With HSE06, we obtain for VTaCu₆Se₈ (P-4m2) a calculated smallest direct gap of 2.085 eV.

Calculations on In2GaAl2N5 (I-4m2) with PBEsol yield a calculated smallest direct gap of 1.011 eV.

Calculations on Hg₂Mg₂SSe₃ (P3m1) (with the lattice vectors of Cd₂Hg₂SSe₃) with HISS+SOC yield a calculated smallest direct gap of 1.165 eV.

With HISS, we obtain for InLuYF₇ (Amm2) a calculated smallest direct gap of 5.946 eV.

With HSE06, we obtain for ordered Mg₀.₆Zn₀.₄O (R-3m) ((0001)-plane biaxial strain: -1.6%) a calculated smallest direct gap of 4.842 eV.

Calculations on CdAg₂SiTe₄ (I-42m) with HSE06 yield a calculated smallest direct gap of 1.073 eV.

With LDA, we obtain for SnSi3Ge4 (Pm) a calculated smallest direct gap of 0.341 eV.

With HSE06, we obtain for InAl4N5 (R-3m) (-1.6% biaxial strain in the (0001) plane) a calculated smallest direct gap of 4.654 eV. Measurements on Al0.8In0.2N (alloy, P63mc) find a band gap of 4.24 eV (film, along c, 300 K, spectroscopic ellipsometry).